formula, space group, system, method, remark, result, measured
Mg2Si2P3Sb, C2, on the lattice of Mg2Si2P3As, DFT-PBEsol, -, minimum optical phonon frequency ω_min at the Γ point (imaginary modes negative) 69.54 cm⁻¹, -
orthorhombic Ni2Mn3, Immm, -, DFT-HSE06, doubtful, minimum optical phonon frequency ω_min at the Γ point (imaginary modes negative) -230.6 cm⁻¹, -
rhombohedral SrBaAsI, R3m, "+1.6% (11-20) biaxial strain, out-of-plane dimension fixed", rSCAN, -, calculated Eg 1.73 eV, -
InTaF6, Fm-3m, -, SevenNet-l3i5 (machine-learned potential), -, cell volume per atom 24.9 Å³ per atom, -
trigonal SnGe5Se5Te, P3m1, pressurized to 1.5 GPa, DFT-HSE06, -, volumetric change -3.954 %, -
hexagonal SnNi3, P6_3/mmc, -2.4% axial strain in the [1-100] direction, DFT-r2SCAN, -, cell volume per atom 12.4 Å³ per atom, unstrained SnNi3 (P63/mmc): volume = 12.89 Å³/atom (diffraction)
corundum-type indium sulfide, -, +3% [0001]/[1-100] shear strain, DFT-PBEsol, without LO-TO splitting, highest Γ-point phonon frequency 341 cm⁻¹, "unstrained In2S3 (beta, I41/amd): highest zone-centre phonon = 368 cm⁻¹ (300 K, Raman)"
wurtzite cadmium oxide, -, -, AM05, -, minimum optical phonon frequency ω_min at the Γ point (imaginary modes negative) 55.81 cm⁻¹, -
tetragonal CdAu2I4, I-42m, -, DFT-r2SCAN, without LO-TO splitting, highest Γ-point phonon frequency 141 cm⁻¹, -
triclinic YPSe4, P-1, pressurized to 0.5 GPa, vdW-DF-cx, -, "calculated direct gap Eg,dir 1.165 eV", -
Sr6SnGeNF, F-43m, -, DFT-PBEsol, -, G_VRH 33.38 GPa; modulus of elasticity (Hill average) 78.93 GPa; elastic stiffness c11 86.38 GPa; elastic stiffness c12 18.95 GPa; elastic stiffness c44 33.15 GPa; Hill-averaged Poisson ratio 0.182, -
monoclinic NiCo2Pt6Mg3, C2/m, -, MACE-MPA-0 (machine-learned potential), -, "G_VRH 74.37 GPa; modulus of elasticity (Hill average) 194.2 GPa; maximum zone-centre phonon frequency ω_max of the modelled cell 335.8 cm⁻¹; excess enthalpy over a mechanical mixture of Cmmm MgPt2Ni and Cmmm MgPt2Co -1.557 meV atom⁻¹; Hill-averaged Poisson ratio 0.306; speed of sound (longitudinal, polycrystalline) 4.434 km s⁻¹", -
orthorhombic HgZnCaF6, Imm2, -, DFT-r2SCAN, without LO-TO splitting, highest Γ-point phonon frequency 412 cm⁻¹, -
orthorhombic ZrLi2GeN2O2, Pmm2, -, r²SCAN+D3(BJ), doubtful, harmonic average of the effective mass of holes over crystal directions 0.787 m0, -
tetragonal Pt8W, I4/mmm, -, PET-OMat-S (machine-learned potential), -, minimum optical phonon frequency ω_min at the Γ point (imaginary modes negative) 85.71 cm⁻¹, -
monoclinic VTaHf2S4Se4, C2/m, -, DFT-r2SCAN, -, net magnetization 0.17 Bohr magnetons per atom, -
tetragonal ordered MgSi0.5Ge0.5Bi2, I-4, lattice fixed to that of Mg2SiGeSb4, B1WC, -, "calculated direct gap Eg,dir 0.147 eV", -
cubic InIr2Hf, Fm-3m, -, PET-OMAD-S (machine-learned potential), -, minimum optical phonon frequency ω_min at the Γ point (imaginary modes negative) 109.4 cm⁻¹, -
trigonal Al3Cu2Mo3, P3m1, lattice fixed to that of Ta3Cu2Al3, DFT-HSE06, -, calculated Eg 0.00 eV, -
orthorhombic GaLuTe3, Cmc2_1, lattice fixed to that of ScGaTe3, DD-PBE0, -, calculated Eg 0.84 eV, -
CaV2O6, C2/m, -, MACE-MPA-0 (machine-learned potential), doubtful: it relaxed to a cell whose proportions differ from the given one's by over 8%, cell volume per atom 16.2 Å³ per atom, -
orthorhombic ZnHgBeSe3, Imm2, -, PET-OMat-S (machine-learned potential), -, minimum optical phonon frequency ω_min at the Γ point (imaginary modes negative) 27.61 cm⁻¹, -
orthorhombic ordered Rh2Ga0.5Al0.5Sn, Pmmm, -, DFT-r2SCAN, -, minimum optical phonon frequency ω_min at the Γ point (imaginary modes negative) 72.23 cm⁻¹, -
orthorhombic ordered Al0.6Ga0.4P0.2As0.8, Imm2, -, DFT-PBEsol, doubtful, electron effective mass m* 0.35 m0, -